DFT results

Task: estimate the BEEF-vdW result for triclinic KB3S5 (#1) (remark: without LO-TO splitting).
Answer: maximum zone-center phonon frequency (no LO-TO splitting) 946 cm^-1

Task: estimate the PET-OMat-S (machine-learned potential) result for La6InAgZn4 (I4/mmm) (remark: without LO-TO splitting).
Answer: maximum zone-center phonon frequency (no LO-TO splitting) 128 cm^-1

Q: What does Stillinger-Weber (force field) give for Zn6S5Te (Cm) (remark: without LO-TO splitting)?
A: The maximum zone-center phonon frequency (no LO-TO splitting) is 456 cm^-1.

Q: What does DFT-PBEsol give for hexagonal RbAcTe2 (#194) (remark: without LO-TO splitting)?
A: The maximum zone-center phonon frequency (no LO-TO splitting) is 134 cm^-1.

Task: estimate the DFT-r2SCAN result for tetragonal Fe2RuIn3 (#123) (remark: doubtful; without LO-TO splitting).
Answer: maximum zone-center phonon frequency (no LO-TO splitting) 203 cm^-1

Task: estimate the DFT-PBEsol result for tetragonal Ag2HgGeSe4 (#121) (remark: without LO-TO splitting).
Answer: maximum zone-center phonon frequency (no LO-TO splitting) 271 cm^-1

Q: What does DFT-r2SCAN give for rhombohedral Ir2Cu2Ni (#166) (in the Ir2Cu2Pd lattice) (remark: without LO-TO splitting)?
A: The maximum zone-center phonon frequency (no LO-TO splitting) is 231 cm^-1.

Task: estimate the DFT-PBEsol result for ilmenite-type sodium niobate (remark: without LO-TO splitting).
Answer: maximum zone-center phonon frequency (no LO-TO splitting) 778 cm^-1

Task: estimate the PET-OMAD-S (machine-learned potential) result for cubic MoSTe (#216) (remark: without LO-TO splitting).
Answer: maximum zone-center phonon frequency (no LO-TO splitting) 425 cm^-1

Task: estimate the DFT-r2SCAN result for tetragonal BaCa3Zn2 (#99) (in the BaSr3Zn2 lattice) (remark: without LO-TO splitting).
Answer: maximum zone-center phonon frequency (no LO-TO splitting) 137 cm^-1

Task: estimate the DFT-PBEsol result for rhombohedral Mg2AlGa3O8 (#166) (remark: without LO-TO splitting).
Answer: maximum zone-center phonon frequency (no LO-TO splitting) 692 cm^-1

Task: estimate the HSEsol result for Ba3Cd3SbAs2H3 (R3) (remark: without LO-TO splitting).
Answer: maximum zone-center phonon frequency (no LO-TO splitting) 1083 cm^-1

Task: estimate the DFT-HSE06 result for orthorhombic MgZn2Ge3 (#65) (remark: without LO-TO splitting).
Answer: maximum zone-center phonon frequency (no LO-TO splitting) 218 cm^-1

Q: What does rVV10 give for tetragonal MgSnO2 (#107) (+1% equibiaxial strain in (100), other strain components zero) (remark: without LO-TO splitting)?
A: The maximum zone-center phonon frequency (no LO-TO splitting) is 543 cm^-1.

Task: estimate the MACE-MPA-0 (machine-learned potential) result for PdAgO2 (Pmmm) (+2% biaxial strain in the (001) plane, other dimensions held) (remark: without LO-TO splitting).
Answer: maximum zone-center phonon frequency (no LO-TO splitting) 441 cm^-1

Task: estimate the rVV10 result for monoclinic ZrSSe (#12) (remark: without LO-TO splitting).
Answer: maximum zone-center phonon frequency (no LO-TO splitting) 298 cm^-1

Task: estimate the SevenNet-l3i5 (machine-learned potential) result for Sn4GeTe5 (I4) (remark: without LO-TO splitting).
Answer: maximum zone-center phonon frequency (no LO-TO splitting) 123 cm^-1

Q: What does DFT-PBEsol give for tetragonal HfNi3Zn4 (#139) (remark: without LO-TO splitting)?
A: The maximum zone-center phonon frequency (no LO-TO splitting) is 276 cm^-1.

Task: estimate the DFT (LDA) result for Cu2STe (I-42d) (remark: doubtful: it relaxed to a cell whose proportions differ from the given one's by over 8%; without LO-TO splitting).
Answer: maximum zone-center phonon frequency (no LO-TO splitting) 382 cm^-1

Task: estimate the PET-OMAD-S (machine-learned potential) result for cubic PtRhAl2 (#225) (remark: without LO-TO splitting).
Answer: maximum zone-center phonon frequency (no LO-TO splitting) 312 cm^-1

Q: What does DFT-HSE06 give for B19 VPt (Pmma) (-1.6% uniaxial strain along [010]) (remark: without LO-TO splitting)?
A: The maximum zone-center phonon frequency (no LO-TO splitting) is 258 cm^-1.

Q: What does DFT-HSE06 give for monoclinic AlPO4 (aluminum phosphate) (#4) (biaxial ε_∥ = -2.4%, (001) plane) (remark: without LO-TO splitting)?
A: The maximum zone-center phonon frequency (no LO-TO splitting) is 1281 cm^-1.

Q: What does DFT-PBEsol give for tetragonal BeZnS2 (#115) (+3% equibiaxial strain in (001), other strain components zero) (remark: without LO-TO splitting)?
A: The maximum zone-center phonon frequency (no LO-TO splitting) is 527 cm^-1.

Task: estimate the DFT-r2SCAN result for SrAgO2 (P4/mmm) (-0.8% uniaxial strain along [001]) (remark: without LO-TO splitting).
Answer: maximum zone-center phonon frequency (no LO-TO splitting) 559 cm^-1

Q: What does DFT-PBEsol give for tetragonal Cs2SrCl4 (#139) (remark: without LO-TO splitting)?
A: The maximum zone-center phonon frequency (no LO-TO splitting) is 255 cm^-1.

Task: estimate the DFT-PBEsol result for orthorhombic Pd5Zn (#65) (remark: without LO-TO splitting).
Answer: maximum zone-center phonon frequency (no LO-TO splitting) 225 cm^-1

Q: What does PET-OMat-S (machine-learned potential) give for BaTi2P2 (I4/mmm) (remark: without LO-TO splitting)?
A: The maximum zone-center phonon frequency (no LO-TO splitting) is 358 cm^-1.

Measurements on unstrained NbS2 (3-layer polytype, R3m) find a highest zone-centre phonon of 450 cm⁻¹ (Raman spectroscopy).
Task: estimate the GFN1-xTB (tight binding) result for 2H-niobium disulfide (biaxial ε_∥ = -2.4%, (0001) plane) (remark: doubtful: it relaxed to a cell whose proportions differ from the given one's by over 8%; without LO-TO splitting).
Answer: maximum zone-center phonon frequency (no LO-TO splitting) 374 cm^-1

Task: estimate the DFT-PBEsol result for RbTlIn2Cl4 (P2/m) (+3.6% biaxial strain in the (010) plane) (remark: without LO-TO splitting).
Answer: maximum zone-center phonon frequency (no LO-TO splitting) 150 cm^-1

Task: estimate the MACE-MPA-0+D3(BJ) (machine-learned potential) result for trigonal InSiTe3 (#162) (biaxial ε_∥ = +2.4%, (0001) plane) (remark: without LO-TO splitting).
Answer: maximum zone-center phonon frequency (no LO-TO splitting) 486 cm^-1

Q: What does SevenNet-0 (machine-learned potential) give for CuPtF6 (R-3) (remark: without LO-TO splitting)?
A: The maximum zone-center phonon frequency (no LO-TO splitting) is 516 cm^-1.

Task: estimate the DFT-r2SCAN result for SnSi3 (Pmmn) (remark: without LO-TO splitting).
Answer: maximum zone-center phonon frequency (no LO-TO splitting) 497 cm^-1